First-principles data

When PrFe2SiGe in Cmcm, no. 63 is calculated with PBEsol, the calculated density is 7.679 g cm⁻³, the average nearest-neighbor distance ⟨dNN⟩ is 2.425 Å, the a is 5.651 Å, the b is 9.578 Å, the lattice constant c is 5.647 Å and the average nearest-neighbor distance at the 4-coordinate Fe site is 2.282 Å.
When BaPdZn2 in R-3m, no. 166 is calculated with PBEsol, the average DOS within approximately ±0.2 eV of the Fermi level is 0.608 states/eV per atom, the ⟨vF⟩ is 4.883 10⁵ m/s, the polycrystalline shear modulus in the Voigt-Reuss-Hill approximation is 16.48 GPa, the Young's modulus (Voigt–Reuss–Hill average) is 44.92 GPa, the c11 is 111.3 GPa and the c12 is 56.51 GPa.
We ran PBEsol on NiAgZn5 in P4/mmm, no. 123 and found that its average DOS within approximately ±0.2 eV of the Fermi level is 0.358 states/eV per atom.
When YB6 in Pm-3m, no. 221 is calculated with rev-vdW-DF2, the lowest q = 0 optical phonon frequency ν_opt (minus sign if imaginary) is 115.1 cm⁻¹.
We ran PET-OMAD-S (machine-learned potential) on Hf2S in P-3m1, no. 164 and found that its average volume per atom is 18.8 A^3/atom.
When Sr2Cu3AgTe4 in C222, no. 21 is calculated with r2SCAN0 (remark: doubtful: it includes the strain energy of another functional's geometry), the mixing enthalpy with respect to I4/mmm SrAg2Te2 and I4/mmm SrCu2Te2 is 16.13 meV per atom.
When InGaB2As4 in Amm2, no. 38 is calculated with HSE06, the average volume per atom is 19.1 A^3/atom.
We ran r2SCAN on NaCaSeCl in R3m, no. 160 (remark: doubtful) and found that its reciprocal of the direction-averaged inverse hole effective mass is 1.002 m_0.
When In2Ga2SSe3 in Pm, no. 6 (-3% biaxial strain in the (001) plane) is calculated with PET-OMat-S+D3(BJ) (machine-learned potential), the average volume per atom is 24.9 A^3/atom.
When GaAlO2 in R-3m is calculated with PBEsol, the average volume per atom is 10.4 A^3/atom.
We ran PET-OMAD-S (machine-learned potential) on PbGaAlS4 in P4/nbm, no. 125 and found that its polycrystalline shear modulus in the Voigt-Reuss-Hill approximation is 21.67 GPa, its Young's modulus (Voigt–Reuss–Hill average) is 55.22 GPa, its c11 is 63.70 GPa, its c12 is 27.41 GPa, its c13 is 20.58 GPa and its c33 is 108.0 GPa.
We ran PBEsol on ordered Sn0.25Ge0.75S2 in P1, no. 1 and found that its low-frequency dielectric constant is 12.7.
We ran LDA on L12 LaPb3 and found that its average volume per atom is 28.1 A^3/atom. Experimentally, it has a volume of 30.16 Å³/atom (diffraction).
When HfTi2VN4 in P3m1, no. 156 is calculated with HSE06, the average DOS within approximately ±0.2 eV of the Fermi level is 0.329 states/eV per atom.
We ran LDA on AgScMnCl6 in P312, no. 149 (on the lattice of KScMnCl6) and found that its total magnetic moment per atom is 0.56 Bohr magnetons per atom.
When Ca2LaTaO6 in R-3, no. 148 is calculated with PBEsol, the low-frequency dielectric constant is 29.1. Experimentally, Ca(La0.5Ta0.5)O3 (alloy, perovskite, P21/c) has a static permittivity of 23 (ceramic, microwave frequency).